{"formula": "Sc2Ru3Si4", "sg": "C2/c, no. 15", "xc": "r²SCAN", "bulk modulus [GPa]": 182}
{"formula": "Ra11Sb10", "sg": "Immm, no. 71", "xc": "r²SCAN+rVV10", "bulk modulus [GPa]": 29}
{"formula": "Al2BiAs", "sg": "I-42d, no. 122", "xc": "r²SCAN+rVV10", "bulk modulus [GPa]": 60}
{"formula": "YGG (yttrium gallium garnet)", "lab value": "bulk modulus 175 GPa (garnet, single crystal, from measured elastic constants, Brillouin scattering)", "xc": "r²SCAN", "bulk modulus [GPa]": 176}
{"formula": "triclinic potassium gadolinium molybdate", "xc": "r²SCAN+U", "bulk modulus [GPa]": 51}
{"formula": "CaLaFeCrO6", "sg": "Pc, no. 7", "xc": "r²SCAN", "bulk modulus [GPa]": 184}
{"formula": "YCu3O4", "sg": "Pm-3n", "xc": "r²SCAN", "bulk modulus [GPa]": 178}
{"formula": "Sc2Si", "sg": "Pnma", "xc": "r²SCAN", "bulk modulus [GPa]": 85}
{"formula": "Y2Pt3Al5", "sg": "Ibam", "xc": "r²SCAN", "bulk modulus [GPa]": 123}
{"formula": "Sc2Ti2O7", "sg": "Fd-3m, no. 227", "xc": "r²SCAN+D4", "bulk modulus [GPa]": 214}
{"formula": "HfMo2Al4", "sg": "I4/mmm", "xc": "r²SCAN", "bulk modulus [GPa]": 161}
{"formula": "TaWB", "sg": "Cm", "xc": "r²SCAN", "bulk modulus [GPa]": 298}
{"formula": "Zr3Ga2", "sg": "P4/mbm, no. 127", "xc": "r²SCAN", "bulk modulus [GPa]": 116}
{"formula": "Ag2Al3", "sg": "Immm, no. 71", "xc": "r²SCAN", "bulk modulus [GPa]": 100}
{"formula": "ZnTe (zinc telluride)", "sg": "P4/nmm, no. 129", "lab value": "ZnTe (zinc blende (ZnTe-I), F-43m): bulk modulus 50.6 GPa (powder, high-pressure XRD)", "xc": "r²SCAN+D4", "bulk modulus [GPa]": 20}
{"formula": "Hf2C", "sg": "Fd-3m, no. 227", "case": "nonmagnetic calculation", "xc": "r²SCAN", "bulk modulus [GPa]": 153}